First-principles data

Formula  Space group  System  Theory  Remark  Result  measured
ordered Mg0.5Cd0.25Zn0.25O  P4mm  -  r2SCAN  -  V/N 11 A^3/atom  -
VMnB  Fmmm  -  PET-OMat-S (machine-learned potential)  -  V/N 10 A^3/atom  -
ferroelectric LiNbO3  R3c  -2% uniaxial strain along [1-100]  MACE-MPA-0+D3(BJ) (machine-learned potential)  -  V/N 11 A^3/atom  unstrained LiNbO3 (R3c): volume 10.62 Å³/atom (300 K, diffraction)
ordered SnS1.25Se0.75  P3m1  +3% biaxial strain in the (0001) plane, other dimensions held  LDA  -  computed direct band gap 0.539 eV  unstrained SnS1.25Se0.75 (alloy, P-3m1): optical gap 1.71 eV (300 K, piezoreflectance)
ordered HfS0.25Se1.25Te0.5  P3m1  -  PBE  -  density of electronic states g(E) within roughly 0.4 eV on either side of the Fermi level 0.156 states/eV per atom  -
HfTiO4  I-4m2  -  WC  doubtful: it includes the strain energy of another functional's geometry  ΔH_f -3.3 eV per atom  HfTiO4 (orthorhombic alpha-PbO2 type, disordered, Pbcn): formation enthalpy -2034 kJ/mol (powder, 298 K, oxide-melt solution calorimetry with tabulated oxide enthalpies)
MgPbS2  Pmmn  -  GW (G0W0@PBE)  -  computed direct band gap 2.088 eV  -
rutile TiO2  P42/mnm  -  SevenNet-l3i5 (machine-learned potential)  -  V/N 11 A^3/atom  volume 10.41 Å³/atom (diffraction)
LiMnTaO4  P4322  -  PBE+U  -  a-axis lattice constant 6.257 Å; cell parameter along the c axis 8.637 Å  -
RuCoSnAl  P4mm  on the lattice of RuCoGaAl  revPBE  -  magnetic moment 0.1 μB per atom  -
ordered NiGe0.25Si0.75  Pm  -  PBE  -  V/N 13 A^3/atom  -
Bi5SbSeTe8  -  sheet, -0.75% uniaxial strain along a shortest lattice vector  PBE0@PBE  -  computed direct band gap 2.113 eV  -
ScInGa2O6  Cm  +1% biaxial strain in the (001) plane  LDA  doubtful  harmonic mean of the directional hole effective masses 0.974 m₀  -
ordered SnGe1.5Si0.5N4  Cm  -1.2% uniaxial strain along [001]  PW91  -  effective mass of electrons 0.17 m₀  -
Cd4As2Se  P-6m2  -  r2SCAN  doubtful  V/N 30 A^3/atom  -
ordered Hf0.5Zr0.5O2  I41/a  -  PBE  -  computed electronic band gap 4.3 eV  -
ilmenite CdSnO3  -  +4.5% biaxial strain in the (11-20) plane  PBEsol  -  effective mass of electrons 0.15 m₀  -
Au2PtSn  Fm-3m  -  PBEsol  -  ΔH_f 0.0 eV per atom  -
BiIn2SbTe6  -  isolated sheet, +2% uniaxial strain along a shortest lattice vector, other dimensions held  PBE  -  strain energy E_s 1.475 meV per atom; uniaxial membrane stress (negative in compression) 0.725 N/m  -
Ag3In  P-3m1  +2.4% biaxial strain in the (0001) plane  LDA  doubtful  average Fermi velocity 10.99 10⁵ m/s; strain energy E_s 11.58 meV per atom  -
D0a NbNi3  -  +0.75% biaxial strain in the (001) plane  PBEsol  -  distance from Ni to its farthest first-shell neighbor 2.655 Å; perpendicular strain ε_⊥ along the (001) normal -0.656 %  -
InPS4  I-4  +3% uniaxial strain along [001], other dimensions held  PBE0@PBE  -  computed electronic band gap 4.1 eV  unstrained InPS4 (I-4): band gap 3.44 eV
KLiTa2O6  R32  -  PBEsol  without LO-TO splitting  top zone-centre optical mode 928 1/cm  -
Al3Te4  Fd-3m  on the lattice of Ga3Te4  PBE+D3  -  density of electronic states g(E) within roughly 0.4 eV on either side of the Fermi level 0.285 states/eV per atom  -